{"compound": "Bi₃LiSi₂O₉", "space_group": "P2₁/c", "system": "neutral silicon vacancy", "method": "DFT-r2SCAN", "change of the net moment by a vacancy [μB]": 2}
{"compound": "(112) AuLaSb₂ surface", "space_group": "P4/nmm", "method": "r²SCAN+rVV10", "work function [eV]": 4.1}
{"compound": "sphalerite-type CdTe", "system": "chlorine interstitial", "method": "the study of a defect in HSE06 (with r²SCAN's lattice and size correction)", "defect's donor level by HSE06, below the conduction-band bottom [eV]": 0.73, "defect's acceptor level by HSE06, above the valence-band top [eV]": 0.78, "defect's deepest level by HSE06, from the nearer band edge [eV]": 0.73}
{"compound": "LiBC₄N₄", "space_group": "P4̄3m", "method": "DFT-PBEsol", "bulk modulus [GPa]": 28}
{"compound": "PbHfO3", "space_group": "Amm2", "method": "r²SCAN+rVV10", "volume [Å³ per atom]": 14, "measured": "PbHfO3 (Pbam): volume 13.97 Å³/atom (diffraction)"}
{"compound": "YPm₁₅Se₈O₄₈", "space_group": "P1", "method": "DFT-r2SCAN", "density [g/cm³]": 6.53, "energy above competing phases [meV/atom]": 49}
{"compound": "CdAg₂GeTe₄", "space_group": "I4̄", "method": "r²SCAN+rVV10", "calculated least direct gap [eV]": 0.36}
{"compound": "InAsSe₃", "space_group": "R3m", "method": "HSE06+D3", "energy of formation [eV per atom]": -0.4}
{"compound": "ordered Zr₀.₅Ti₂.₅N₂", "space_group": "C2/m", "method": "revTPSS", "calculated band gap [eV]": 0.0}
{"compound": "kotulskite (PdTe)", "space_group": "P63/mmc", "system": "compare: mixture", "method": "DFT-PBEsol", "volume in PBEsol [Å³ per atom]": 21.02, "formation energy in PBEsol [eV per atom]": -0.379, "measured": "volume 21.17 Å³/atom (diffraction), formation enthalpy -39 kJ/mol (298 K)"}
{"compound": "ZnMg₂As₂", "space_group": "Ibca", "method": "r²SCAN+rVV10", "volume [Å³ per atom]": 22}
{"compound": "beta-ZrSi", "system": "spin-unpolarized", "method": "DFT-r2SCAN", "energy of formation [eV per atom]": -1.0, "measured": "ZrSi (phase not stated): formation enthalpy -148 kJ/mol"}
{"compound": "NaPF₆", "space_group": "Fm3̄m", "method": "G0W0@r²SCAN", "calculated band gap by G0W0 [eV]": 13.61}
{"compound": "Ti3Te2", "space_group": "I4/mmm", "method": "vdW-DF3-opt2", "energy of formation [eV per atom]": -0.6}
{"compound": "YRhSn2", "space_group": "Cmcm", "method": "DFT-r2SCAN", "energy of formation [eV per atom]": -0.8}
{"compound": "PtCaGe", "space_group": "Pnma", "method": "DFT-r2SCAN", "energy of formation [eV per atom]": -1.0}